Simulation summary

GGA-PBEsol run on Ge2Si3 (space group No. 160), neutral antisite Si on the Ge sublattice (next to 4 Ge), 40 atoms per supercell finished: theoretical maximum bandgap in the neighbourhood of the Fermi energy = 0.372 eV, theoretical highest occupied to lowest unoccupied eigenvalue gap = 0.372 eV
GGA-PBE run on ZnCd3S2Se2 (space group No. 160) finished: theoretical maximum bandgap in the neighbourhood of the Fermi energy = 0.808 eV, theoretical highest occupied to lowest unoccupied eigenvalue gap = 0.808 eV
LDA run on Zn8S7Se (space group Pm) finished: theoretical maximum bandgap in the neighbourhood of the Fermi energy = 1.557 eV, theoretical highest occupied to lowest unoccupied eigenvalue gap = 1.557 eV
PBEsol0 run on MgZn2O3 (magnesium zinc oxide) (space group No. 156), Zn-site Ni (site 1 of 2), dopant: Ni, 12.5% (remark: doubtful: the moment doesn't fit the electron count, so bands are partly filled on this k-mesh) finished: theoretical maximum bandgap in the neighbourhood of the Fermi energy = 2.102 eV, theoretical highest occupied to lowest unoccupied eigenvalue gap = 0.000 eV, total magnetization of the cell = 2.25 μ_B, highest spin magnetic moment among all atomic sites = 1.736 μ_B [observed: MgZn2O3 (alloy, P63mc): band gap = 3.99 eV (film, optical transmission)]
WC run on Mg4GeSiO8 (space group No. 156), Mg-site Sb (site 2 of 2), 1-in-8 replacement finished: theoretical maximum bandgap in the neighbourhood of the Fermi energy = 1.516 eV, theoretical highest occupied to lowest unoccupied eigenvalue gap = 0.000 eV
GGA-PBEsol run on GeSiO4 (space group C2221), neutral O vacancy (site 2 of 2), 24-atom cell finished: theoretical maximum bandgap in the neighbourhood of the Fermi energy = 4.535 eV, theoretical highest occupied to lowest unoccupied eigenvalue gap = 4.535 eV
r²SCAN run on scheelite-type ReAgO4, neutral vacancy on the O sublattice, 24 atoms per supercell finished: theoretical maximum bandgap in the neighbourhood of the Fermi energy = 1.723 eV, theoretical highest occupied to lowest unoccupied eigenvalue gap = 1.723 eV
GGA-PBEsol run on Na3AlP2 (sodium aluminum phosphide) (space group No. 72), P-site Te, dopant: Te, 6.25% (remark: doubtful: the moment doesn't fit the electron count, so bands are partly filled on this k-mesh) finished: theoretical maximum bandgap in the neighbourhood of the Fermi energy = 1.190 eV, theoretical highest occupied to lowest unoccupied eigenvalue gap = 0.000 eV
r²SCANh run on Fe2PdNiSb12 (iron palladium nickel antimonide) (space group No. 2) (remark: doubtful: the run may have ended in a false, metastable or unconverged electronic or spin state) finished: theoretical maximum bandgap in the neighbourhood of the Fermi energy = 0.492 eV, theoretical highest occupied to lowest unoccupied eigenvalue gap = 0.492 eV
HSE06+D4 run on stishovite (SiO2) (space group No. 136), neutral vacancy on the Si sublattice, 24 atoms per supercell finished: theoretical maximum bandgap in the neighbourhood of the Fermi energy = 5.560 eV, theoretical highest occupied to lowest unoccupied eigenvalue gap = 0.000 eV, total magnetization of the cell = 4 μ_B, highest spin magnetic moment among all atomic sites = 0.465 μ_B [observed: undoped SiO2 (P42/mnm): optical gap = 8.75 eV (single crystal, 290 K, optical absorption threshold)]
GGA-PBE run on ScAl3O6 (space group R3) finished: theoretical maximum bandgap in the neighbourhood of the Fermi energy = 5.199 eV, theoretical highest occupied to lowest unoccupied eigenvalue gap = 5.199 eV
MS2 run on Si (space group Ia-3), Al substituting for Si, 1 in 32 finished: theoretical maximum bandgap in the neighbourhood of the Fermi energy = 0.358 eV, theoretical highest occupied to lowest unoccupied eigenvalue gap = 0.000 eV [observed: undoped Si (BC8, Ia-3): band gap = 0.03 eV (direct)]
GGA-PBEsol run on CrBO3 (space group R-3c), neutral O interstitial, 40-atom cell finished: theoretical maximum bandgap in the neighbourhood of the Fermi energy = 1.252 eV, theoretical highest occupied to lowest unoccupied eigenvalue gap = 1.252 eV
GGA-PBE run on CdSiMoO6 (space group No. 149), neutral Mo interstitial, 27 atoms per supercell (remark: doubtful: the moment doesn't fit the electron count, so bands are partly filled on this k-mesh) finished: theoretical maximum bandgap in the neighbourhood of the Fermi energy = 0.893 eV, theoretical highest occupied to lowest unoccupied eigenvalue gap = 0.000 eV
PBE+D3(BJ) run on AlBAs2 (space group No. 160) finished: theoretical maximum bandgap in the neighbourhood of the Fermi energy = 0.416 eV, theoretical highest occupied to lowest unoccupied eigenvalue gap = 0.416 eV
LDA run on rhombohedral GeSe (space group R3m) finished: theoretical maximum bandgap in the neighbourhood of the Fermi energy = 0.291 eV, theoretical highest occupied to lowest unoccupied eigenvalue gap = 0.291 eV [observed: GeSe (Pnma): band gap = 1.08 eV (powder, optical reflectance)]
HSE06 run on Na2ScCPO7 (space group P21/m) finished: theoretical maximum bandgap in the neighbourhood of the Fermi energy = 6.561 eV, theoretical highest occupied to lowest unoccupied eigenvalue gap = 6.561 eV
HSE06@PBE run on hieratite (K2SiF6), K-site Cs, 1-in-8 replacement finished: theoretical maximum bandgap in the neighbourhood of the Fermi energy = 9.772 eV, theoretical highest occupied to lowest unoccupied eigenvalue gap = 9.772 eV [observed: undoped K2SiF6 (Fm-3m): optical gap = 9.6 eV (powder, 7.3 K, exciton peak in synchrotron VUV luminescence excitation spectrum)]
r²SCAN run on GeSi2N4 (space group No. 160), neutral vacancy on the N sublattice (site 3 of 4), 28 atoms per supercell finished: theoretical maximum bandgap in the neighbourhood of the Fermi energy = 1.777 eV, theoretical highest occupied to lowest unoccupied eigenvalue gap = 0.000 eV
PBE+D3 run on matlockite-type BaFCl (space group P4/nmm) finished: theoretical maximum bandgap in the neighbourhood of the Fermi energy = 5.430 eV, theoretical highest occupied to lowest unoccupied eigenvalue gap = 5.430 eV
HSE06 run on Al2InBP4 (space group No. 156) finished: theoretical maximum bandgap in the neighbourhood of the Fermi energy = 0.746 eV, theoretical highest occupied to lowest unoccupied eigenvalue gap = 0.746 eV
GGA-PBEsol run on CdZnSSe (space group Pmm2), neutral Zn-on-Cd antisite, under +0.75% of biaxial strain in the (100) plane ({100} on the underlying tetragonal axes), 32-atom cell finished: theoretical maximum bandgap in the neighbourhood of the Fermi energy = 0.831 eV, theoretical highest occupied to lowest unoccupied eigenvalue gap = 0.831 eV [observed: Cd0.5Zn0.5S0.5Se0.5 (wurtzite, P63mc): band gap = 2.45 eV (film, 300 K, optical transmission)]
rVV10 run on As2S3 (space group No. 12), As-site C (6-fold site), 1-in-12 replacement finished: theoretical maximum bandgap in the neighbourhood of the Fermi energy = 0.802 eV, theoretical highest occupied to lowest unoccupied eigenvalue gap = 0.000 eV [observed: undoped As2S3 (amorphous): optical gap = 2.35 eV]
PBE+rVV10L run on B2Te5 (space group No. 87), B-site Si, 1-in-8 replacement finished: theoretical maximum bandgap in the neighbourhood of the Fermi energy = 0.629 eV, theoretical highest occupied to lowest unoccupied eigenvalue gap = 0.000 eV
B3LYP run on wurtzite AlP (space group P63mc), neutral Al-on-P antisite, 36-atom cell (remark: doubtful) finished: theoretical maximum bandgap in the neighbourhood of the Fermi energy = 1.433 eV, theoretical highest occupied to lowest unoccupied eigenvalue gap = 1.433 eV [observed: undoped AlP (zincblende, F-43m): band gap = 2.45 eV (298 K, indirect)]
PBE0@PBE run on KTaO3 (space group P4/mmm), N substituting for O (site 1 of 2), under -1% of biaxial strain in the (001) plane, 1 in 18 (remark: doubtful) finished: theoretical maximum bandgap in the neighbourhood of the Fermi energy = 2.455 eV [observed: undoped KTaO3 (cubic perovskite, Pm-3m): band gap = 3.57 eV (electroreflectance)]
mBJ run on M'-TaYO4, neutral vacancy on the O sublattice (4-fold site), 24 atoms per supercell finished: theoretical maximum bandgap in the neighbourhood of the Fermi energy = 2.379 eV, theoretical highest occupied to lowest unoccupied eigenvalue gap = 2.232 eV [observed: TaYO4 (P2/c): optical gap = 5.1 eV (at an unstated temperature, from absorption and luminescence, on a powder)]
HSEsol run on Sc4InN5 (scandium indium nitride) (space group No. 166) finished: theoretical maximum bandgap in the neighbourhood of the Fermi energy = 1.408 eV, theoretical highest occupied to lowest unoccupied eigenvalue gap = 1.408 eV
GFN1-xTB (tight binding) run on molybdenite (MoS2) (space group No. 194) (remark: doubtful: it relaxed to a cell whose proportions differ from the given one's by over 8%) finished: theoretical maximum bandgap in the neighbourhood of the Fermi energy = 1.075 eV, theoretical highest occupied to lowest unoccupied eigenvalue gap = 1.075 eV
GGA-PBEsol run on Ag2AlGaTe4 (silver aluminum gallium telluride) (space group No. 82) finished: theoretical maximum bandgap in the neighbourhood of the Fermi energy = 0.651 eV, theoretical highest occupied to lowest unoccupied eigenvalue gap = 0.651 eV
GGA-PBEsol run on chalcopyrite SnBeAs2, Sn-site In, dopant: In, 10% finished: theoretical maximum bandgap in the neighbourhood of the Fermi energy = 0.614 eV, theoretical highest occupied to lowest unoccupied eigenvalue gap = 0.000 eV
GGA-PBE run on α-quartz BeF2 (space group No. 152), Be-site Al, 1-in-9 replacement finished: theoretical maximum bandgap in the neighbourhood of the Fermi energy = 5.314 eV, theoretical highest occupied to lowest unoccupied eigenvalue gap = 1.213 eV